Computed values

DFT-LDA predicts that W$_5$B$_{21}$ [P6$_3$/m] has an average volume per atom of 8.3 Å³ per atom.
r²SCAN+D4 predicts that tetragonal barium titanium oxide has an average volume per atom of 12.9 Å³ per atom. In the lab, BaTiO3 (P4mm) shows a volume of 12.85 Å³/atom (diffraction).
GGA-PBE gives wurtzite-stannite copper cadmium germanium sulfide an average volume per atom of 20.4 Å³ per atom. Experimentally, it has a volume of 19.85 Å³/atom (diffraction).
GGA-PBE gives Ga2SnGeS6 [Fdd2] an average volume per atom of 25.4 Å³ per atom. In the lab, it shows a volume of 23.79 Å³/atom (298 K, diffraction).